Within r2SCAN+rVV10, Rb<sub>2</sub>Sn<sub>2</sub>S<sub>5</sub> (#63) is found to have an average volume per atom of 33 Å3/atom. Within DFT-r2SCAN, K<sub>3</sub>Au<sub>2</sub>(CN)<sub>2</sub> (#12) is found to have an average volume per atom of 25 Å3/atom. Within r2SCAN+rVV10, LiSbS2 (Fdd2) is found to have an average volume per atom of 21 Å3/atom. Tm<sub>3</sub>ScNi<sub>8</sub>Sn<sub>4</sub> (#187) was studied in DFT-r2SCAN, where its average volume per atom equals 17 Å3/atom. Within DFT-r2SCAN, AcBO<sub>3</sub> (#186) is found to have an average volume per atom of 13 Å3/atom. Within DFT-PBEsol, BaPtBi<sub>3</sub> (#107) is found to have an average volume per atom of 31 Å3/atom. Within DFT-r2SCAN, LuOCl (R-3m) is found to have an average volume per atom of 19 Å3/atom. Within r2SCAN+rVV10, bismuth selenobromide (#156) is found to have an average volume per atom of 32 Å3/atom. In the lab, SnTe (Fm-3m) shows a volume of 31.55 Å³/atom (diffraction). Within r2SCAN+rVV10, SnTe (Pm-3m) is found to have an average volume per atom of 29 Å3/atom. Within r2SCAN+rVV10, Y<sub>2</sub>Ru<sub>2</sub>I (#194) is found to have an average volume per atom of 26 Å3/atom. Rb<sub>2</sub>Ga<sub>2</sub>Sb<sub>2</sub>O<sub>7</sub> (#164) was studied in DFT-r2SCAN, where its average volume per atom equals 19 Å3/atom. Within DFT-r2SCAN, NaSbTe<sub>2</sub> (#194) is found to have an average volume per atom of 32 Å3/atom. As measured, K6Si2O7 (P21/c) has a volume of 17.05 Å³/atom (diffraction). Within DFT-r2SCAN, K6Si2O7 (P21/c) is found to have an average volume per atom of 17 Å3/atom. Ca3Dy3(BO3)5 (P63mc) was studied in DFT-PBEsol, where its average volume per atom equals 11 Å3/atom. Experiment gives Bi2Ti4O11 (C2/c) a volume of 12.20 Å³/atom (diffraction). alpha-bismuth tetratitanate was studied in DFT-HSE06, where its average volume per atom equals 12 Å3/atom. Within DFT-r2SCAN, YScCo4Si4 (P4/mmm) is found to have an average volume per atom of 14 Å3/atom. NaTiO(AsO<sub>4</sub>) (#33) was studied in DFT-r2SCAN, where its average volume per atom equals 14 Å3/atom. BaZn2S3 (Pmn21) was studied in DFT-r2SCAN, where its average volume per atom equals 24 Å3/atom. Within DFT-r2SCAN, CaBC<sub>5</sub> (#5) is found to have an average volume per atom of 11 Å3/atom. Ca<sub>5</sub>Y<sub>7</sub>Cu<sub>6</sub>Si<sub>6</sub> (#164) was studied in DFT-PBEsol, where its average volume per atom equals 24 Å3/atom. Within DFT-r2SCAN, BaSn<sub>4</sub> (#191) is found to have an average volume per atom of 32 Å3/atom. Measurements on RhTe2 (Pa-3) find a volume of 22.27 Å³/atom (diffraction). CdI2-type rhodium ditelluride was studied in DFT-r2SCAN, where its average volume per atom equals 25 Å3/atom. NbMoB<sub>3</sub> (#63) was studied in DFT-r2SCAN, where its average volume per atom equals 10 Å3/atom. Measurements on CdPo (F-43m) find a volume of 37.01 Å³/atom (diffraction). cadmium polonide (#225) was studied in r2SCAN+rVV10, where its average volume per atom equals 30 Å3/atom.